ordered Zr₀.₅Ti₀.₅O₂ (space group P2/c) by SevenNet-0 (machine-learned potential) => formation energy -3.20 eV per atom; vs lab value: Zr0.5Ti0.5O2 (orthorhombic alpha-PbO2 type, disordered, Pbcn): formation enthalpy = -3.481 eV/atom (powder, 298 K, oxide-melt solution calorimetry with tabulated oxide enthalpies)
GeHfSiO₆ (space group P2) by MACE-MPA-0 (machine-learned potential) => highest zone-center phonon frequency of the computed cell 997.0 cm^-1
LaPd₂Ge₂ (space group I4/mmm), (100) slab, film thickness 6.6 Å by WC => DOS within ~0.2 eV of EF 0.878 states/eV per atom
2H-WTe₂, nanosheet, thickness 1 layer by HSE06@PBE => theoretical lowest direct bandgap 1.512 eV
R8 Si (space group R-3), (11-20) surface, 16.5 Å film, hydrogen-capped by AM05 => ionisation energy 4.26 eV
PdNi3 (space group Pmmm), (110) surface, 8.3 Å film by SevenNet-0 (machine-learned potential) => specific surface energy 1.38 J m-2
ordered Cd₀.₅Zn₀.₅Sb₂ (space group F222) by PBE => average volume per atom 30.6 Å³/atom
hcp Al (space group P6₃/mmc) by PBEsol => DOS within ~0.2 eV of EF 0.410 states/eV per atom, mean magnitude of the group velocity on the Fermi surface 15.03 10⁵ m/s